Simulation summary

HfVSe2Te2 (P2/m), on the lattice of HfZrSe2Te2 by rVV10 => magnetic moment per atom 0.21 μ_B/atom
Hf-Sc-Ag compound Hf3ScAg4 (I4mm, #107) by r2SCAN => atomic volume 19.4 Å³/atom
SrZnAsF (P4/nmm, #129) by LDA => formation energy from the elements -2.01 eV per atom
hexagonal LiO (P63/mmc), +1% biaxial strain in the (11-20) plane by r2SCAN => calculated band gap 2.77 eV; vs lab value: unstrained LiO (P63/mmc): optical gap = 3.0 eV (powder, 295 K, UV/Vis diffuse reflectance)
V2Ir3Mg (P4/mmm) by LDA => density of states within about 0.2 eV of the Fermi energy 0.957 states/eV per atom
KMgTeI (P3m1, #156) by DD-r2SCANH => calculated smallest direct gap 4.353 eV
CoGe2 (Fm-3m) by PET-OMAD-S (machine-learned potential) => atomic volume 14.4 Å³/atom
niobium zirconium carbide NbZr2C (Cmcm, #63), biaxially strained by +1% in the (010) plane by PBEsol => density of states within about 0.2 eV of the Fermi energy 0.884 states/eV per atom, strain-induced change in total energy 3.244 meV/atom, avg. in-plane stress (+ = tension) 2.982 GPa
Mg2Zn3STe4 (R3m, #160) by PBEsol => calculated smallest direct gap 1.168 eV
calcium molybdenum sulfide CaMoS4 (I4_1/a, #88) by LDA => atomic volume 22.2 Å³/atom
Fr2NbSeI5 (I4mm, #107) by HSE06 => formation energy from the elements -1.16 eV per atom
CuIn5S4Se4 (P-42m, #111) by EV93 => electron band mass 0.19 m_e
manganese nickel telluride MnNiTe4 (P2/m, #10) by HSE06 => magnetic moment per atom 0.60 μ_B/atom
BSi2P (I-42d, #122), uniaxial [100] strain of +2.4% by GLLB-SC => calculated smallest direct gap 0.662 eV
Mg4ZnS4Te (Imm2, #44) by r2SCANh => calculated band gap 2.44 eV
tin germanide SnGe3 (Pmn2_1, #31) by GFN1-xTB (tight binding) => atomic volume 26.0 Å³/atom